DFT-PBEsol gives ZrGeSb (space group P4/nmm, tetragonal) a magnetization M of 0.00 μ_B/atom.

r2SCAN+rVV10 predicts that SnSi2O6 (space group P-1) has a magnetization M of 0.00 μ_B/atom.

r2SCAN+rVV10 predicts that Bi2Te3 (space group Fddd, orthorhombic) has a ρ of 7.32 g/cc, an energy above the lowest-energy combination of other phases of 31 meV/atom and an E_coh of 2.76 eV/atom. Measurements on Bi2Te3 (R-3m) find a cohesive energy of 2.34 eV per atom (heats of formation). Measurements on Bi2Te3 (tellurobismuthite, Bi2Te2S type, R-3m) find a density of 7.862 g/cm³ (298 K, X-ray diffraction).

r2SCANh predicts that Cs6W2O9 (space group Fm-3m, cubic) has a calculated Eg (direct) of 2.83 eV, a ρ of 4.77 g/cc and an energy above the lowest-energy combination of other phases of 49 meV/atom.

DFT (r2SCAN) gives Ta2NbN3 (space group P-62m, hexagonal) a volume of 10.8 Å³ per atom.

DFT (r2SCAN) predicts that KNiCu5AlAs2 (space group R3m, rhombohedral) has a magnetization M of 0.00 μ_B/atom.

the study of doping limits (r2SCAN, against HSE06's band edges) predicts that ordered Sn0.1Ge0.9 (space group I-4, tetragonal) has a p-type Fermi-level pinning energy above the valence-band maximum of -1.54 eV and a CBM energy minus n-type Fermi-level pinning energy of -0.62 eV.

DFT (r2SCAN) predicts that ZrPtB (space group P-3m1, trigonal) (without spin polarization) has a volume of 14.1 Å³ per atom.

hybrid DFT (HSE06) gives MgCrVO4 (space group Imma, orthorhombic) a calculated bandgap energy of 2.66 eV.

hybrid DFT (HSE06) gives Sr2ZnO2Cl2 (space group I4/mmm) a calculated Eg (direct) of 5.07 eV and a calculated electronic band gap Eg with SOC included of 3.36 eV. In experiments on it, the band gap is 3.66 eV (powder, 295 K, diffuse reflectance).

DFT (r2SCAN) gives La3Cu5 (space group Cmcm, orthorhombic) a ρ of 7.00 g/cc, an energy above the lowest-energy combination of other phases of 9 meV/atom, an E_coh of 4.09 eV/atom and a N(EF) of 0.71 per eV per atom.

r2SCAN+rVV10 gives the neutral Va_{O} defect in Ba2BiMgO6 (space group Fm-3m, cubic) (O-rich regime) a formation enthalpy of -0.22 eV.

r2SCAN+U, scaled to measurement gives LiMgSbO4 (space group P4_122, tetragonal) a Mn²⁺ emission energy (r2SCAN+U) of 2.31 eV.

r2SCAN+U+rVV10 predicts that SrV2F12 (space group C2/c, monoclinic) has a ρ of 3.56 g/cc and an energy above the lowest-energy combination of other phases of 14 meV/atom.

r2SCAN+rVV10 predicts that KNaCdTe2 (space group P3m1) has a volume of 33.6 Å³ per atom.

hybrid DFT (HSE06) gives HgSi2O4 (space group P3m1, trigonal) a calculated Eg (direct) of 3.51 eV, a calculated electronic band gap Eg with SOC included of 2.83 eV, a ρ of 3.24 g/cc and an energy above the lowest-energy combination of other phases of 40 meV/atom.

hybrid DFT (HSE06) predicts that Ba2Sr4Al3Sb3O18 (space group P-3m1, trigonal) has a calculated Eg (direct) of 3.81 eV and a calculated electronic band gap Eg with SOC included of 3.81 eV.

DFT (r2SCAN) predicts that the (221) facet of Y2PdGe6 (space group C2/m, monoclinic) has a surface energy per unit area of 1.08 J/m².

DFT (r2SCAN) gives the (010) surface of forsterite (Mg2SiO4) (space group Pnma) a surface energy per unit area of 1.20 J/m².

DFT (r2SCAN) gives Y2Zr2O7 (space group Fd-3m, cubic) a ρ of 5.43 g/cc, an energy above the lowest-energy combination of other phases of 54 meV/atom and an E_coh of 7.36 eV/atom.

DFT (r2SCAN) predicts that the (0001) surface of Ni3Al5S (space group R-3m) (no spin) has a work function Φ of 6.81 eV.

DFT (r2SCAN) gives the (010) surface of Al3O4(OH) (space group P-1) an ionization potential of 5.73 eV.

r2SCAN+rVV10 gives the (111) surface of SrCaI4 (space group P2/c) a surface energy per unit area of 0.28 J/m².

HISS predicts that ordered Cs0.5K0.5Si (space group I4_1/acd, tetragonal) has a band gap calculated with HISS of 1.94 eV and a calculated Eg^dir − Eg (HISS) of 0.18 eV.

an optimally tuned hybrid (PBE-based, with a spin-orbit correction) gives Mg2ZnO3 (space group I4/mmm, tetragonal) a calculated Eg,dir − Eg,fund (OT hybrid functional) of 0.84 eV.

DFT (r2SCAN) gives Ca2Ti4O7 (space group I4/mmm, tetragonal) a volume of 12.0 Å³ per atom.

r2SCAN for the defects, against the other code's G0W0 band edges gives argutite (GeO2) a p-type doping limit above the G0W0 VBM of 1.03 eV and an n-type Fermi-level limit below the G₀W₀ conduction band edge of -1.06 eV.

DFT (r2SCAN) predicts that Ir3Ga3Ge4 (space group Im-3m) has a formation enthalpy of -0.40 eV/atom.

DFT (r2SCAN) gives Ge3Se5 (space group P-3m1, trigonal) a shear modulus μ of 14 GPa and a Young's modulus of 36 GPa.

DFT (r2SCAN) predicts that AgSbTeO6 (space group P-31c, trigonal) has a ρ of 6.06 g/cc, an energy above the lowest-energy combination of other phases of -23 meV/atom and an E_coh of 3.82 eV/atom.

r2SCAN+rVV10 predicts that CsHf2Te4 (space group P2/m) has a shear modulus μ of 16 GPa and a Young's modulus of 39 GPa.

a hybrid's calculation of manganese's light (HSE06 ΔSCF on r2SCAN+U's structure, scaled to measurement) predicts that SrCa2F6 (space group I4/mmm, tetragonal) has a photon energy of Mn(II) emission of 2.41 eV.